First-principles data

AgSn2Sb3 in Immm, (110) surface by DFT (r2SCAN) => surface energy γ 0.4 J m⁻²
(103) tetragonal Ni2TbGeP surface in I4mm, No. 107 by RPBE => H adsorption energy (RPBE) 0.14 eV, CH3 adsorption energy (RPBE) 0.98 eV, energy of adsorption of H minus that of CH3 using the Hammer–Hansen–Nørskov revised PBE (RPBE) functional -0.85 eV
GaAlAsP in R3m, (11-26) surface by DFT (r2SCAN) => surface energy γ 1.1 J m⁻²
cubic Cu2HfIn intermetallic in Fm-3m, No. 225 by DFT (r2SCAN) => B_0 136 GPa
cubic TaKO3 by hybrid DFT (HSE06) => ΔH_f -2.7 eV atom⁻¹ [observed: formation enthalpy = -1408 kJ/mol (perovskite, powder, calorimetry)]
trigonal Mg3In2S6 (magnesium indium sulfide) in P-3m1, No. 164 by hybrid DFT (HSE06) => calculated band gap 2.2 eV
Ba15PbO4F24 in Cm by PBE0 => atomic volume 21 Å3/atom
rhombohedral Fe3Rh4Si (iron rhodium silicide) in R-3m, No. 166, (0001) surface by DFT (r2SCAN) => surface energy γ 2.0 J m⁻²